Computed values

Task: estimate the vdW-DF-cx result for TiGe<sub>3</sub>C<sub>4</sub> in R3m.
Answer: atomic volume 12 Å³ per atom

Task: estimate the PET-OMAD-S (machine-learned potential) result for YSc<sub>2</sub>In<sub>2</sub>N<sub>5</sub> in C2/m.
Answer: atomic volume 12 Å³ per atom

In experiments on Cs2MgH4 (Pnma), the volume is 23.59 Å³/atom (diffraction).
Task: estimate the GGA-PBEsol result for Cs<sub>2</sub>MgH<sub>4</sub> in I4/mmm.
Answer: atomic volume 19 Å³ per atom

Task: estimate the HSE result for ZrCu<sub>2</sub> in Cmcm.
Answer: atomic volume 16 Å³ per atom

Task: estimate the r2SCAN+rVV10 result for Cd2Zn3O5 in Imm2.
Answer: atomic volume 13 Å³ per atom

Task: estimate the r²SCAN result for InGaAlAs<sub>3</sub> in Cm.
Answer: atomic volume 25 Å³ per atom

As measured, NaBF4 (Cmcm) at ambient pressure has a volume of 12.11 Å³/atom (diffraction).
Q: What does r2SCAN+D4 give for orthorhombic NaBF<sub>4</sub> (at 4.5 GPa)?
A: The atomic volume is 10 Å³ per atom.

Task: estimate the rev-vdW-DF2 result for Y2Sc4In2PN in I4/mmm.
Answer: atomic volume 22 Å³ per atom

Q: What does HSE12 give for HfZr<sub>2</sub>B<sub>6</sub> in P6/mmm?
A: The atomic volume is 10 Å³ per atom.

Q: What does PET-OMat-S (machine-learned potential) give for HfTaZn<sub>2</sub> in P4/mmm?
A: The atomic volume is 17 Å³ per atom.

Q: What does HSE give for ScGa2AlN4 in Cmmm (+1% biaxial strain in the (010) plane)?
A: The atomic volume is 10 Å³ per atom.

Q: What does GGA-PBEsol give for ordered BeMgS<sub>0.5</sub>Te<sub>1.5</sub> in Pmm2?
A: The atomic volume is 25 Å³ per atom.